Simulation summary

Q: What does SevenNet-0 (machine-learned potential) give for Zr3GeO8 [R-3m, #166]?
A: The volume per atom is 11 Å³ per atom.
As measured, Zr3GeO8 (I-42m) has a volume of 10.91 Å³/atom (diffraction).

Q: What does PET-MAD-S 1.6 (machine-learned potential) give for a 2D sheet of TaPtS4 (tantalum platinum sulfide) (in-plane ε_xx = ε_yy = +1.5%)?
A: The lowest zone-center optical phonon frequency (negative if imaginary) is -92.82 1/cm.

Q: What does DFT-r2SCAN give for SrAl2Si2 (strontium aluminum silicide) [P-3m1, #164] (uniaxial strain ε = +2% along [0001])?
A: The volume per atom is 23 Å³ per atom.

Q: What does DFT-PBE give for NaBaZrBiO6 [F-43m, #216] (under biaxial strain of -2.4% in the (001) plane)?
A: The density is 6.495 g/cc, the mean nearest-neighbor separation is 2.225 Å, the minimum first-shell distance around Ba is 2.895 Å, the longest Ba bond length in the first coordination shell is 2.949 Å and the out-of-plane strain normal to (001) is 1.204 %.

Q: What does DFT-PBE give for KNaNb2O6 (potassium sodium niobium oxide) [R3, #146]?
A: The E_form is -2.5 eV per atom.

Task: estimate the DFT (LDA) result for Al7P6As [R3m].
Answer: hole effective mass (harmonic mean over directions) 0.398 mₑ, Hill shear modulus 48.38 GPa, Young's modulus E in the Hill approximation 122.3 GPa, C11 160.4 GPa and C12 54.65 GPa

Q: What does DFT-PBE give for A15 Nb3Si [Pm-3n]?
A: The bulk modulus K is 182 GPa.

Task: estimate the MACE-MPA-0 (machine-learned potential) result for HfSn2GeO8 [Pmmm, #47] (under biaxial strain of +1.6% in the (100) plane).
Answer: strain energy per atom 5.501 meV/atom and direction-averaged in-plane stress σ_ip (positive for tension) 4.482 GPa